bismuthinite (Bi2S3); PBE0 (remark: of the electrons alone, at long wavelengths); refractive index 3.12; birefringence δ 0.674
cubic CoS2 (Pa-3, No. 205); PET-OMATPES (a learned potential that was trained on r2SCAN), at its own relaxed structure and not DFT's; heat of formation -0.46 eV atom⁻¹ [expt.: formation enthalpy -153.1 kJ/mol, or -0.5289 eV/atom (298 K)]
rock-salt MgS (Fm-3m, No. 225); PBE+D3; atomic volume 17.1 Å3/atom [expt.: volume 17.61 Å³/atom (diffraction)]
stibnite Sb2S3 (Pnma, No. 62); r2SCAN0; high-frequency dielectric constant 8.31 [expt.: electronic permittivity 7.2 (orthorhombic, in the basal plane)]
Heusler Pd2LiGe (Fm-3m, No. 225); r²SCAN; atomic volume 13.7 Å3/atom
monoclinic Hg3Se2Br2 (C2/m, No. 12); HSE06+D3; calculated direct gap Eg^dir 2.38 eV [expt.: band gap 2.22 eV (direct)]
orthorhombic Co2SiO4 (Pnma, No. 62); revPBE+D3 (remark: D3 may have made this false); heat of formation -1.48 eV atom⁻¹ [expt.: formation enthalpy -1408 kJ/mol (298 K)]
Heusler GaTiNi2 (Fm-3m, No. 225); GGA-PBEsol; magnetization M 0.00 Bohr magnetons per atom
L10 RhTi; HSEsol (remark: in its own antiferromagnetic order); magnetization M 0.00 Bohr magnetons per atom
C54 TiSi2 (Fddd, No. 70); r2SCAN+D3; aggregate shear modulus 128 GPa; E_iso 302 GPa; Poisson coefficient ν in the isotropic approximation 0.179; C11 358 GPa; C12 23.1 GPa; C13 88.5 GPa [expt.: shear modulus 116.9 GPa (single crystal, Hill average of Nakamura's measured elastic constants), Young's modulus 258.9 GPa (293 K), Poisson's ratio 0.24]
C15b Ni5Zr; HSEsol; Zr spin magnetic moment ms 0.25 Bohr magnetons; Ni spin magnetic moment ms 0.97 Bohr magnetons
δ3-MoN; rev-vdW-DF2; Mo spin magnetic moment ms 0.00 Bohr magnetons
hexagonal K2Si4O9 (P63/m, No. 176); PET-OMat (a learned potential that was trained on PBE), at its own relaxed structure and not DFT's; heat of formation -2.62 eV atom⁻¹ [expt.: K2Si4O9 (triclinic, P-1): formation enthalpy -4315.8 kJ/mol (298 K)]
cubic LiH (Fm-3m, No. 225); RPBE; high-frequency dielectric constant 4.15 [expt.: electronic permittivity 3.6 (low temperature)]
monoclinic CuO (C2/c); r2SCAN+D4; atomic volume 10.7 Å3/atom [expt.: volume 10.13 Å³/atom (diffraction)]
orthorhombic CoB (Pnma, No. 62); HSE06+D3; calculated band gap 0.07 eV [expt.: band gap 0 eV (a metal, no gap)]